Relaxed structures from a DFT study of Pd on Hf's site in HfZrO4 (Cmmm)

They can include metastable forms and reference structures, such as a clean host or a free molecule. Learned potentials proposed many of the starting structures, and made any amorphous part.

A periodic cell (Hf11O48PdZr12, charge +2), relaxed in DD-RSH-CAM with forces of up to 0.20 eV/Å left:
72
Lattice="6.855 -6.8707 0 -6.855 -6.8707 0 0 0 -9.7154" pbc="T T T"
O -1.321 -10.331 -9.679
O -2.186 -6.862 -9.711
O -5.311 -6.295 -9.077
O 0.508 -12.578 -8.356
O -0.125 -1.305 -8.176
Zr 0.042 -10.113 -8.122
O 3.399 -8.979 -8.099
O -3.455 -8.94 -8.125
O -0.011 -8.149 -8.11
Zr 3.414 -6.882 -8.114
O -0.026 -5.54 -8.099
O -3.378 -4.761 -8.081
O 3.418 -4.766 -8.11
Zr -0.019 -3.428 -8.123
Zr -3.311 -6.849 -7.986
O -1.31 -10.374 -6.545
O 1.32 -10.339 -6.506
O -4.759 -6.915 -6.46
O 2.117 -6.873 -6.492
Hf 0.052 -6.834 -6.455
O 4.804 -6.831 -6.523
Hf -3.42 -3.429 -6.476
O -1.322 -3.407 -6.469
O 1.316 -3.396 -6.498
Hf 3.418 -3.437 -6.496
O -2.09 -6.863 -6.444
Hf 0.009 -0.172 -6.403
O 0.014 -12.478 -4.881
Zr -0.012 -10.364 -4.877
O -3.412 -8.976 -4.87
O 3.423 -8.973 -4.859
O 0.017 -8.226 -4.893
Zr -3.506 -6.873 -4.863
Zr 3.477 -6.863 -4.884
O -3.443 -4.776 -4.865
O 3.412 -4.755 -4.871
O 0.034 -5.566 -4.848
Zr -0.003 -3.486 -4.85
O 0.014 -1.352 -4.824
O -2.05 -6.882 -3.304
Hf 0.085 -6.947 -3.261
O 2.124 -6.888 -3.272
O 4.773 -6.867 -3.261
Hf -0.001 -13.727 -3.171
O 1.301 -10.362 -3.235
O -1.333 -10.335 -3.246
Hf 3.41 -10.307 -3.246
O -4.736 -6.877 -3.187
O -1.339 -3.448 -3.247
O 1.319 -3.414 -3.229
Hf 3.415 -3.435 -3.247
Zr -3.209 -6.863 -1.776
Zr 3.438 -6.879 -1.656
O -0.028 -5.565 -1.657
Zr -0.023 -10.33 -1.609
O 3.413 -8.993 -1.637
O -3.444 -8.936 -1.602
O -0.045 -8.205 -1.607
O -3.45 -4.803 -1.612
O 3.431 -4.758 -1.631
Zr -0.02 -3.449 -1.621
O -0.081 -1.323 -1.564
O -0.084 -12.48 -1.537
O 1.326 -10.262 -0.017
O 2.087 -6.854 -0.023
O 4.725 -6.947 -0.042
Pd 6.673 -6.938 -0.034
Hf 0.02 -6.804 -0.032
O -1.342 -3.479 -0.017
Hf -3.425 -3.436 -0.007
O 1.318 -3.448 -0.01
Hf 3.417 -3.446 -0.007

A periodic cell (Hf11O48PdZr12, charge +1, net moment 1 μB), relaxed in DD-RSH-CAM with forces of up to 0.23 eV/Å left:
72
Lattice="6.855 -6.8707 0 -6.855 -6.8707 0 0 0 -9.7154" pbc="T T T"
O -1.328 -10.301 -9.694
O 1.321 -10.3 -9.694
O -0.004 -12.466 -8.238
O -0.004 -1.287 -8.172
Zr -0.004 -10.121 -8.104
O -3.428 -8.984 -8.097
O 3.42 -8.984 -8.097
O -0.004 -8.14 -8.105
Zr -3.452 -6.882 -8.102
Zr 3.445 -6.882 -8.101
O -0.004 -5.521 -8.093
O -3.44 -4.773 -8.097
O 3.433 -4.773 -8.097
Zr -0.004 -3.413 -8.113
O -1.322 -10.338 -6.504
O 1.314 -10.339 -6.504
O -4.792 -6.86 -6.491
O -2.109 -6.865 -6.49
O 2.102 -6.865 -6.49
O 4.784 -6.86 -6.491
Hf -0.004 -6.826 -6.459
Hf -3.427 -3.443 -6.482
O -1.324 -3.399 -6.477
O 1.317 -3.4 -6.477
Hf 3.419 -3.443 -6.482
Hf -0.004 -0.14 -6.396
O -0.004 -12.453 -4.864
Zr -0.004 -10.341 -4.862
O -3.415 -8.98 -4.865
O 3.408 -8.98 -4.865
O -0.004 -8.213 -4.876
Zr -3.416 -6.872 -4.859
Zr 3.408 -6.872 -4.858
O -3.423 -4.766 -4.86
O 3.416 -4.766 -4.859
O -0.004 -5.553 -4.838
Zr -0.004 -3.468 -4.843
O -0.004 -1.347 -4.817
Hf -0.003 -13.716 -3.184
O -1.32 -10.339 -3.231
O 1.313 -10.339 -3.231
Hf 3.423 -10.306 -3.237
O -4.771 -6.874 -3.248
O -2.111 -6.886 -3.233
Hf -0.003 -6.921 -3.236
O 2.104 -6.886 -3.234
O 4.764 -6.874 -3.248
O -1.33 -3.413 -3.229
O 1.322 -3.413 -3.229
Hf 3.425 -3.435 -3.237
Zr -0.004 -10.315 -1.597
O -3.427 -8.983 -1.618
O 3.42 -8.983 -1.618
O -0.004 -8.203 -1.595
Zr -3.466 -6.874 -1.625
Zr 3.461 -6.874 -1.624
O -0.004 -5.54 -1.644
O -3.445 -4.766 -1.623
O 3.438 -4.766 -1.623
Zr -0.003 -3.44 -1.608
O -0.003 -12.457 -1.541
O -0.003 -1.294 -1.535
O -4.846 -6.879 -0.001
O -2.13 -6.859 -0.004
O 2.122 -6.859 -0.004
O 4.839 -6.879 -0.002
Hf -0.003 -6.802 -0.025
O -1.333 -3.46 -0.003
O 1.325 -3.461 -0.003
Hf -3.426 -3.446 -0.002
Hf 3.418 -3.445 -0.002
Pd -0.003 -0.038 -0.036

A periodic cell (Hf11O48PdZr12), relaxed in DD-RSH-CAM:
72
Lattice="6.855 -6.8707 0 -6.855 -6.8707 0 0 0 -9.7154" pbc="T T T"
O 0 -12.449 -8.168
O 0 -1.295 -8.166
Zr 0 -10.322 -8.112
O -3.433 -8.981 -8.096
O 3.434 -8.98 -8.096
O 0.001 -8.204 -8.1
Zr -3.47 -6.873 -8.099
Zr 3.47 -6.872 -8.098
O 0 -5.541 -8.1
O -3.432 -4.764 -8.096
O 3.434 -4.764 -8.096
Zr 0 -3.418 -8.112
Hf 0 -13.74 -6.506
O -1.324 -10.331 -6.485
O 1.326 -10.331 -6.485
O -4.763 -6.872 -6.471
O -2.106 -6.872 -6.491
Hf 0 -6.87 -6.482
O 2.108 -6.872 -6.491
O 4.764 -6.872 -6.47
Hf -3.427 -3.436 -6.48
O -1.324 -3.412 -6.485
O 1.326 -3.413 -6.485
Hf 3.428 -3.437 -6.479
O 0.001 -12.427 -4.859
Zr 0.001 -10.323 -4.859
O -3.412 -8.98 -4.858
O 3.413 -8.98 -4.858
O 0.001 -8.203 -4.858
Zr -3.416 -6.872 -4.859
Zr 3.417 -6.872 -4.857
O 0.001 -5.542 -4.858
O -3.412 -4.764 -4.858
O 3.414 -4.764 -4.858
Zr 0.001 -3.421 -4.858
O 0.001 -1.317 -4.858
O -1.324 -10.331 -3.231
O 1.325 -10.332 -3.232
O -4.762 -6.871 -3.245
O -2.106 -6.872 -3.225
Hf 0.002 -6.872 -3.235
O 2.107 -6.872 -3.225
O 4.765 -6.872 -3.245
Hf -3.427 -3.437 -3.237
O -1.324 -3.413 -3.232
O 1.325 -3.413 -3.232
Hf 3.428 -3.436 -3.237
Hf 0.002 -0.002 -3.208
Zr 0.001 -10.323 -1.603
O -3.432 -8.981 -1.62
O 3.433 -8.981 -1.62
O 0.001 -8.204 -1.617
Zr -3.468 -6.873 -1.616
Zr 3.471 -6.872 -1.616
O 0.001 -5.541 -1.616
O -3.432 -4.764 -1.62
O 3.434 -4.764 -1.62
Zr 0.001 -3.423 -1.604
O 0.001 -1.295 -1.551
O 0.001 -12.449 -1.549
O -1.331 -10.294 -0.001
O 1.333 -10.294 0
O -4.839 -6.872 0.001
O -2.13 -6.873 0
Hf 0.001 -6.872 0.001
O 2.132 -6.872 -0.001
O 4.841 -6.872 -0.001
O -1.331 -3.45 -0.001
O 1.333 -3.45 0
Hf -3.427 -3.437 0
Hf 3.428 -3.436 0
Pd 0.001 -0.003 0

A periodic cell (Hf11O48PdZr12, charge -1, net moment 1 μB), relaxed in DD-RSH-CAM with forces of up to 0.16 eV/Å left:
72
Lattice="6.855 -6.8707 0 -6.855 -6.8707 0 0 0 -9.7154" pbc="T T T"
O -1.332 -10.294 -9.708
O 1.334 -10.294 -9.707
Zr 0 -10.323 -8.084
O -3.433 -8.979 -8.102
O 3.435 -8.979 -8.102
O 0 -8.183 -8.097
Zr -3.472 -6.868 -8.109
Zr 3.475 -6.867 -8.109
O 0 -5.528 -8.101
O -3.436 -4.757 -8.09
O 3.438 -4.757 -8.09
Zr 0.001 -3.397 -8.119
O 0 -1.293 -8.147
O -0.001 -12.324 -7.955
Hf 0.001 -13.721 -6.511
Hf -3.424 -10.294 -6.478
O -1.34 -10.259 -6.454
O 1.341 -10.259 -6.454
Hf 3.425 -10.294 -6.478
O -4.751 -6.89 -6.469
O -2.103 -6.87 -6.486
Hf 0.001 -6.869 -6.484
O 2.105 -6.87 -6.487
O 4.753 -6.891 -6.469
O -1.327 -3.416 -6.492
O 1.329 -3.416 -6.492
O 0.001 -12.411 -4.858
Zr 0.001 -10.324 -4.854
O 0.001 -8.196 -4.852
Zr -3.413 -6.872 -4.858
Zr 3.414 -6.872 -4.858
O 0.001 -5.548 -4.864
O -3.43 -4.764 -4.87
O 3.432 -4.764 -4.87
Zr 0.001 -3.42 -4.863
O 0 -1.333 -4.858
O -3.43 -8.981 -4.846
O 3.432 -8.981 -4.846
O -1.339 -3.485 -3.261
O 1.341 -3.485 -3.262
O -1.327 -10.328 -3.224
O 1.329 -10.328 -3.224
O -4.751 -6.853 -3.248
O -2.103 -6.874 -3.229
Hf 0.001 -6.875 -3.232
O 2.105 -6.874 -3.23
O 4.752 -6.853 -3.247
Hf -3.423 -3.45 -3.238
Hf 3.425 -3.45 -3.238
Hf 0 -0.024 -3.206
O 0.003 -1.42 -1.761
O 0.001 -12.451 -1.569
Zr 0.001 -10.347 -1.597
O -3.436 -8.987 -1.626
O 3.437 -8.987 -1.626
O 0.001 -8.215 -1.615
Zr -3.473 -6.877 -1.607
Zr 3.473 -6.877 -1.607
O 0.001 -5.561 -1.619
O -3.434 -4.765 -1.614
O 3.435 -4.765 -1.615
Zr 0.002 -3.42 -1.631
O -4.783 -6.872 0
O -2.116 -6.872 -0.001
Hf 0.001 -6.872 0
O 2.117 -6.872 0
O 4.784 -6.872 -0.001
O -1.332 -3.45 -0.009
O 1.334 -3.451 -0.009
Hf -3.427 -3.437 0
Hf 3.428 -3.437 0
Pd 0.001 -0.001 0

A periodic cell (Hf11O48PdZr12, charge -2, net moment 2 μB), relaxed in DD-RSH-CAM:
72
Lattice="6.855 -6.8707 0 -6.855 -6.8707 0 0 0 -9.7154" pbc="T T T"
Zr 0.005 -10.344 -8.095
O -3.427 -8.996 -8.093
O 3.437 -8.996 -8.093
O 0.005 -8.2 -8.092
Zr -3.447 -6.88 -8.117
Zr 3.458 -6.88 -8.115
O 0.005 -5.56 -8.092
O -3.426 -4.764 -8.093
O 3.437 -4.765 -8.093
Zr 0.005 -3.416 -8.094
O 0.004 -12.339 -7.959
O 0.006 -1.421 -7.959
O -1.336 -10.274 -6.464
O 1.346 -10.275 -6.464
O -4.735 -6.88 -6.473
O -2.089 -6.881 -6.468
Hf 0.005 -6.88 -6.478
O 2.099 -6.88 -6.468
O 4.746 -6.881 -6.473
O -1.335 -3.486 -6.464
O 1.346 -3.486 -6.464
Hf -3.422 -3.445 -6.474
Hf 3.433 -3.445 -6.475
Hf 0.005 -0.01 -6.512
O 0.005 -12.407 -4.858
Zr 0.005 -10.33 -4.857
O -3.444 -8.989 -4.858
O 3.454 -8.989 -4.857
O 0.005 -8.205 -4.858
Zr -3.41 -6.88 -4.857
Zr 3.421 -6.881 -4.857
O 0.005 -5.555 -4.858
O -3.444 -4.771 -4.858
O 3.455 -4.772 -4.858
Zr 0.005 -3.43 -4.857
O 0.006 -1.353 -4.858
O -1.336 -10.274 -3.251
O 1.346 -10.274 -3.251
O -1.336 -3.485 -3.251
O 1.347 -3.487 -3.251
O -4.736 -6.88 -3.242
O -2.089 -6.881 -3.246
Hf 0.005 -6.88 -3.236
O 2.099 -6.88 -3.247
O 4.747 -6.881 -3.242
Hf -3.422 -3.445 -3.24
Hf 3.433 -3.445 -3.24
Hf 0.005 -0.01 -3.203
O 0.005 -12.339 -1.756
O 0.007 -1.422 -1.756
Zr 0.006 -10.345 -1.621
O -3.427 -8.996 -1.622
O 3.436 -8.996 -1.622
O 0.006 -8.2 -1.623
Zr -3.448 -6.88 -1.599
Zr 3.457 -6.88 -1.6
O 0.006 -5.56 -1.623
O -3.426 -4.765 -1.622
O 3.437 -4.765 -1.622
Zr 0.006 -3.416 -1.622
O -1.331 -10.304 0
O 1.341 -10.304 0.001
O -4.663 -6.88 0
O -2.076 -6.881 0
Hf 0.005 -6.88 0
O 2.087 -6.88 0
O 4.673 -6.881 0
O -1.33 -3.456 0
O 1.341 -3.457 0
Hf -3.422 -3.445 0
Hf 3.433 -3.445 0
Pd 0.005 -0.009 0

A periodic cell (Hf11O48PdZr12, charge -3, net moment 1 μB), relaxed in DD-RSH-CAM with forces of up to 0.15 eV/Å left:
72
Lattice="6.855 -6.8707 0 -6.855 -6.8707 0 0 0 -9.7154" pbc="T T T"
O 1.34 -10.287 -9.714
Zr 0 -10.3 -8.092
O -3.437 -8.985 -8.1
O 3.44 -8.985 -8.1
O 0.001 -8.168 -8.089
Zr -3.452 -6.868 -8.116
Zr 3.455 -6.867 -8.116
O 0 -5.553 -8.091
O -3.441 -4.752 -8.089
O 3.443 -4.751 -8.088
Zr 0.001 -3.403 -8.085
O 0 -1.449 -7.896
O 0 -12.183 -7.71
Hf -3.424 -10.295 -6.472
Hf 3.425 -10.295 -6.472
O -4.735 -6.887 -6.476
O -2.091 -6.872 -6.46
Hf 0.001 -6.864 -6.471
O 2.093 -6.872 -6.46
O 4.736 -6.887 -6.475
O -1.345 -3.496 -6.459
O 1.347 -3.496 -6.46
Hf 0.001 -0.009 -6.511
O -1.359 -10.179 -6.44
O 1.361 -10.18 -6.44
Zr 0.001 -10.334 -4.87
O 0.001 -8.192 -4.852
Zr -3.418 -6.872 -4.859
Zr 3.42 -6.872 -4.858
O 0.001 -5.552 -4.864
O -3.475 -4.765 -4.87
O 3.477 -4.765 -4.87
O 0.001 -1.353 -4.87
O 0.001 -12.391 -4.846
O -3.475 -8.979 -4.846
O 3.477 -8.979 -4.846
Zr 0.001 -3.41 -4.847
O -1.345 -10.249 -3.257
O 1.347 -10.248 -3.257
O -2.092 -6.872 -3.256
O 2.093 -6.872 -3.256
O -1.359 -3.564 -3.276
O 1.36 -3.565 -3.276
Hf 0 -13.736 -3.205
O -4.734 -6.857 -3.241
Hf 0.001 -6.88 -3.245
O 4.736 -6.857 -3.24
Hf -3.423 -3.449 -3.244
Hf 3.425 -3.45 -3.244
O 0.002 -1.561 -2.006
O 0.002 -12.295 -1.82
Zr 0.001 -10.341 -1.631
O -3.441 -8.993 -1.628
O 3.442 -8.993 -1.627
O 0.001 -8.19 -1.625
Zr -3.454 -6.877 -1.6
Zr 3.454 -6.877 -1.599
O 0.001 -5.577 -1.627
O -3.438 -4.759 -1.616
O 3.439 -4.759 -1.616
Zr 0.001 -3.444 -1.624
O -1.338 -10.287 0.001
O -4.628 -6.872 0
O -2.072 -6.872 0
Hf 0.001 -6.872 0
O 2.074 -6.872 0
O 4.629 -6.872 -0.001
O -1.339 -3.458 -0.002
O 1.34 -3.458 -0.001
Hf -3.427 -3.437 0
Hf 3.428 -3.437 0
Pd 0.001 -0.001 0

A periodic cell (Hf11O48PdZr12, charge -4), relaxed in DD-RSH-CAM with forces of up to 0.20 eV/Å left:
72
Lattice="6.855 -6.8707 0 -6.855 -6.8707 0 0 0 -9.7154" pbc="T T T"
Hf -3.434 -10.28 -9.71
O 1.343 -10.26 -9.706
Hf 3.425 -10.29 -9.71
O -1.356 -10.185 -9.687
O -1.345 -3.455 -9.703
O 4.583 -7.034 -9.556
Zr -0.001 -10.342 -8.081
O -3.466 -8.997 -8.073
O 3.377 -9.015 -8.056
O 0.023 -8.183 -8.074
Zr -3.516 -6.879 -8.143
Zr 3.324 -6.893 -8.07
O 0.006 -5.573 -8.096
O -3.445 -4.763 -8.105
O 3.423 -4.765 -8.105
Zr 0.009 -3.399 -8.094
O -0.004 -12.267 -7.872
O 0.017 -1.503 -7.813
Hf 6.821 -6.868 -6.551
O -1.354 -10.241 -6.457
O -4.747 -6.866 -6.468
O -2.104 -6.871 -6.484
Hf -0.045 -6.865 -6.469
O 4.705 -6.868 -6.475
Hf -3.432 -3.473 -6.465
O -1.357 -3.544 -6.454
Hf 3.427 -3.465 -6.471
O 1.343 -10.254 -6.437
O 2.044 -6.881 -6.413
O 1.352 -3.54 -6.441
O -0.002 -12.394 -4.868
O -3.433 -9.008 -4.862
O 3.481 -8.995 -4.876
O -0.051 -8.203 -4.862
Zr -3.406 -6.891 -4.859
O 3.464 -4.777 -4.854
Zr -0.007 -3.405 -4.856
O 0.003 -1.358 -4.866
Zr 0.006 -10.345 -4.847
Zr 3.402 -6.885 -4.837
O -0.009 -5.558 -4.848
O -3.483 -4.779 -4.833
O 1.359 -10.106 -3.301
O -4.705 -6.981 -3.291
O -2.082 -6.872 -3.253
O 4.758 -6.899 -3.314
O 1.356 -3.566 -3.279
O -1.358 -3.534 -3.274
O -1.347 -10.318 -3.224
Hf 3.418 -10.287 -3.239
Hf 0.022 -6.887 -3.24
O 2.115 -6.882 -3.226
Hf 3.411 -3.447 -3.237
Hf 0.011 -0.01 -3.192
O 0.53 -12.18 -2.032
O 0.055 -1.563 -1.962
Zr 0 -10.335 -1.612
O -3.439 -8.996 -1.633
O 3.48 -8.98 -1.618
O 0.005 -8.206 -1.629
Zr -3.499 -6.858 -1.596
Zr 3.596 -6.847 -1.569
O -0.012 -5.589 -1.625
O 3.416 -4.753 -1.6
O -3.432 -4.742 -1.623
Zr -0.007 -3.433 -1.622
Pd -0.687 -12.973 -0.641
O -4.632 -6.891 -0.014
O -2.076 -6.889 -0.004
Hf -0.008 -6.892 -0.002
O 2.07 -6.87 -0.022
O 1.337 -3.458 0.001

A periodic cell (Hf11O48PdZr12, charge -3, atomic moments summing to 1 μB), relaxed in r2SCAN with forces of up to 0.27 eV/Å left:
72
Lattice="6.855 -6.8707 0 -6.855 -6.8707 0 0 0 -9.7154" pbc="T T T"
Zr 0 -10.337 -8.092
O -3.452 -8.995 -8.086
O 3.449 -8.995 -8.086
O -0.001 -8.188 -8.094
Zr -3.471 -6.875 -8.119
Zr 3.467 -6.876 -8.119
O -0.001 -5.584 -8.089
O -3.448 -4.754 -8.102
O 3.446 -4.754 -8.102
Zr -0.001 -3.454 -8.102
O 0 -12.318 -7.931
O 0 -1.555 -7.706
Hf -0.001 -13.729 -6.514
O -1.359 -10.248 -6.462
O 1.358 -10.248 -6.462
O -2.081 -6.871 -6.47
Hf -0.001 -6.881 -6.475
O 2.079 -6.871 -6.469
O -4.757 -6.847 -6.466
O 4.755 -6.848 -6.467
Hf -3.425 -3.452 -6.474
Hf 3.423 -3.452 -6.474
O -1.376 -3.577 -6.444
O 1.374 -3.578 -6.444
O -0.001 -12.395 -4.867
O -3.483 -8.982 -4.875
O 3.482 -8.982 -4.875
O -0.001 -8.183 -4.863
Zr -3.411 -6.869 -4.858
Zr 3.409 -6.87 -4.858
O -0.001 -5.556 -4.853
Zr -0.001 -3.409 -4.872
Zr 0 -10.329 -4.843
O -3.483 -4.757 -4.84
O 3.482 -4.757 -4.841
O -0.001 -1.344 -4.849
O -1.376 -10.161 -3.272
O 1.374 -10.162 -3.272
O -1.359 -3.491 -3.254
O 1.358 -3.491 -3.254
Hf -3.425 -10.287 -3.241
Hf 3.424 -10.286 -3.242
O -4.757 -6.891 -3.249
O -2.08 -6.868 -3.247
Hf -0.001 -6.857 -3.241
O 2.079 -6.868 -3.247
O 4.756 -6.891 -3.25
Hf 0 -0.009 -3.203
O -0.002 -12.184 -2.01
O -0.001 -1.421 -1.785
Zr -0.001 -10.284 -1.615
O -3.447 -8.984 -1.614
O 3.446 -8.984 -1.613
O -0.001 -8.155 -1.627
Zr -3.469 -6.863 -1.597
Zr 3.469 -6.864 -1.598
O -0.001 -5.55 -1.622
O -3.451 -4.744 -1.63
O 3.451 -4.744 -1.63
Zr -0.001 -3.402 -1.624
O -1.359 -10.278 0
O 1.357 -10.278 0
Hf 3.427 -10.305 -0.001
O -4.688 -6.87 -0.001
O -2.069 -6.869 0
Hf -0.001 -6.869 -0.001
O 2.068 -6.869 -0.001
O 4.686 -6.87 0
Pd 6.854 -6.869 -0.001
O -1.359 -3.461 0
O 1.357 -3.461 -0.001
Hf 3.427 -3.434 -0.001
